Simulation summary

Calculations on HfSe [P63/mmc] with GGA-PBEsol yield a volume per atom of 18.7 Å^3/atom.

Calculations on BaLi2Ga [R-3m, #166] with GGA-PBEsol yield a density of states within about 0.2 eV of the Fermi energy of 0.756 states/eV per atom and an average Fermi velocity of 3.790 10⁵ m/s.

With PET-MAD-S 1.6 (machine-learned potential), we obtain for ordered YAs0.5Sb0.5 [P-3m1, #164] a volume per atom of 27.7 Å^3/atom.

Calculations on VMnNi2 [I4/mmm] with r²SCAN (remark: doubtful) yield a formation enthalpy of -0.22 eV/atom.

Calculations on MnPd2Al4 [R-3m, #166] (NSP calculation) with DFT-LDA yield a density of states within about 0.4 eV of the Fermi energy of 0.760 states/eV per atom.

With PET-OMat-S (machine-learned potential), we obtain for Ti4MoC2N3 [R3m, #160] a formation enthalpy of -1.13 eV/atom.

Calculations on Mo4Cr3WMn4Ga4 [P-43m, #215] with PBEsol+DMFT yield a calculated Eg of 0.00 eV.

As measured, GaPO4 (P3121) has a band gap of 7.1 eV. Calculations on CrVO4-type GaPO4 with evGW0@r²SCAN yield a calculated direct band gap of 6.778 eV.

With GGA-PBEsol, we obtain for ordered Sr0.25Ca0.75O [Pm-3m, #221] an isotropic shear modulus μ (Hill approximation) of 72.94 GPa, a Hill-averaged Young's modulus of 178.8 GPa, a single-crystal elastic constant C11 of 214.2 GPa, a single-crystal elastic constant C12 of 56.10 GPa and a single-crystal elastic constant C44 of 69.13 GPa.

When Ni3Fe (Pm-3m) is measured, the saturation moment per atom is 1.2 μB (Cu3Au type, ordered, approximate). With MN12-SX, we obtain for L12 Ni3Fe [Pm-3m] a net magnetic moment μ of 1.39 μB per atom.

Calculations on Cu2MoO4 [C2/c] with GGA-PBEsol yield an average electron effective mass of 1.03 m0.

Calculations on CO2 [Pbcn] (at 4.5 GPa) with rVV10 (remark: doubtful) yield a mh* (harmonic average over directions) of 2.142 m0.

With GGA-PBEsol, we obtain for In4SnTe4 [Pa-3, #205] a lowest ω_opt(Γ) (< 0 if imaginary) of 23.21 cm⁻¹.

Calculations on FeS [P63/mmc, #194] with PBEsol+SOC yield a density of states within about 0.2 eV of the Fermi energy of 1.152 states/eV per atom.

Calculations on Fe3Ni2 [R-3m, #166] with EAM (force field) (remark: without LO-TO splitting) yield a highest phonon wavenumber at q = 0 (without LO–TO splitting) of 282 cm⁻¹.

Calculations on Fe4Co2PdNi [Amm2, #38] with EAM (force field) (remark: doubtful: it relaxed to a cell whose proportions differ from the given one's by over 8%; without LO-TO splitting) yield a highest phonon wavenumber at q = 0 (without LO–TO splitting) of 311 cm⁻¹.